When yttrium scandate in Imma (external pressure of 15 GPa) is calculated with vdW-DF3-opt1, the average volume per atom is 11.4 Å^3/atom. When In3AlP2Sb2 in Pmm2 (on the lattice of In3AlAs2Sb2) is calculated with SCAN0, the calculated Eg is 1.29 eV. When ordered Cd0.4Zn0.6Se0.6Te0.4 in R3m is calculated with PET-OMat-S (machine-learned potential), the E_f is -0.55 eV per atom. When rhombohedral BaBiO3 in R-3 (+2.25% biaxial strain in the (11-20) plane, other dimensions held) is calculated with HSE06 (remark: doubtful: the cells may differ in a second way, such as a distortion that only some of them made, so their differences needn't come from the stated change), the calculated lowest direct bandgap is 1.958 eV and the strain energy Es is 11.74 meV/atom. We ran HLE16 on ordered FrZn0.5Cd0.5I3 in P-3m1 and found that its direction-averaged hole mass mh (harmonic mean) is 1.686 m₀. When VRuCoSi3 in R3m is calculated with HSE06, the average volume per atom is 13.8 Å^3/atom. When ScInS3 in P21/m (at the lattice parameters of ScInSe3) is calculated with PBEsol, the calculated Eg is 1.65 eV. When BaSc2Y in P4/mmm is calculated with r2SCAN+SOC, the calculated Eg is 0.00 eV. We ran PBEsol on MgH2CdO2Cl2 in P3m1 and found that its single-crystal elastic constant C13 is 23.41 GPa, its single-crystal elastic constant C33 is 45.60 GPa, its single-crystal elastic constant C44 is 6.37 GPa, its polycrystalline Poisson's ratio ν (Hill average) is 0.343, its longitudinal sound velocity vl (polycrystalline) is 4.124 km/s and its vt (polycrystal) is 2.019 km/s. Experimentally, AlPO4 (P3121) has a volume of 12.89 Å³/atom (diffraction). We ran r²SCAN on aluminum phosphate in Cmcm and found that its average volume per atom is 9.6 Å^3/atom. We ran HSE06 on Rb2Mg3GeP4 in C222 and found that its calculated Eg is 1.66 eV. As measured, ZnS (P63mc) has a volume of 19.76 Å³/atom (10-layer polytype, diffraction). We ran MACE-MPA-0 (machine-learned potential) on 10H-ZnS in P63mc and found that its average volume per atom is 20.2 Å^3/atom.